Calculated properties

Within DFT (PBEsol), HfZr2Ti2N5 (hafnium zirconium titanium nitride) [Immm] is found to have a volume of 10.8 Å³ per atom.
Within PET-MAD-S 1.6 (machine-learned potential), SrNiS3 [P63/mmc] is found to have a volume of 19.9 Å³ per atom.
As measured, GaS (P63/mmc) has a volume of 21.57 Å³/atom (diffraction). Within DFT (PBEsol), gallium(II) sulfide (GaS) [Pnnm] is found to have a volume of 22.0 Å³ per atom.
Within r2SCAN meta-GGA, InGaAl4P6 (indium gallium aluminum phosphide) [P1] is found to have a volume of 21.2 Å³ per atom.
Lu3NbO7 (lutetium niobium oxide) [Cmcm] was studied in r2SCAN meta-GGA, where its volume equals 12.6 Å³ per atom.
CaLaIr4AsP3 [Imm2] was studied in DFT (PBEsol), where its volume equals 17.6 Å³ per atom.
Sr5SnS6 (strontium tin sulfide) [C2/m] was studied in DFT (PBEsol), where its volume equals 26.3 Å³ per atom.
ScZn2 intermetallic [P63/mmc] was studied in r2SCAN meta-GGA, where its volume equals 16.5 Å³ per atom.